NiCO5 (P1)
functional: rVV10
remark: doubtful: the run may have ended in a false, metastable or unconverged electronic or spin state
computed Eg: 0.65 eV

CaPt2GeSi (P4/nmm), (100) surface, 10.6 Å film
functional: rev-vdW-DF2
computed Eg: 0.00 eV

(0 1 0)-oriented monoclinic Sc₂Ge₂Te₅ surface (Cm, No. 8), 5.8 Å film
functional: HSE06
computed Eg: 1.95 eV

PtNi8 (I4/mmm), (110) surface, 10.6 Å film
functional: PBEsol
computed Eg: 0.00 eV

Y6MnAs2 (P-62m), (10-10) surface, 6.7 Å film
functional: PBEsol
computed Eg: 0.00 eV

SrAgTaS4 (P21/m)
functional: rev-vdW-DF2
computed Eg: 2.03 eV

monoclinic NbWMo (C2/m, No. 12)
functional: HLE17
computed Eg: 0.00 eV

Ca4Bi2O (I4/mmm)
functional: SCAN
computed Eg: 1.00 eV

(0001)-oriented rhombohedral Ni₃S₂ surface, 4.7 Å film
functional: r²SCAN+rVV10
computed Eg: 0.00 eV
expt.: bulk Ni3S2 (R32): band gap = 0 eV (a metal, no gap)

Rb4KI5 (I4/mmm), (001) surface, 18.1 Å film
functional: HSE06
computed Eg: 4.82 eV

monoclinic ordered Mg₀.₅Cd₀.₅Te (Cm, No. 8)
functional: HSE06
computed Eg: 2.33 eV

Hf2NbWC4 (C2/m), (010) surface, 6.3 Å film
functional: HSE06
computed Eg: 0.00 eV

(0 1 0)-oriented monoclinic InAlPSb surface (Cc, No. 9), 4.2 Å film
functional: HSE06
computed Eg: 2.33 eV

(1 1 0)-oriented tetragonal WCrB₂ surface (I4₁md, No. 109), 6.4 Å film
functional: HISS
computed Eg: 0.00 eV

tetragonal Ba₃Sr₃La₂In₈ (I4/mmm, No. 139)
functional: HSEsol
computed Eg: 0.00 eV

Au₃Sn₂Sb, (110) slab, about 13 Å thick (on the ordered crystal's own axes)
functional: HISS
computed Eg: 0.00 eV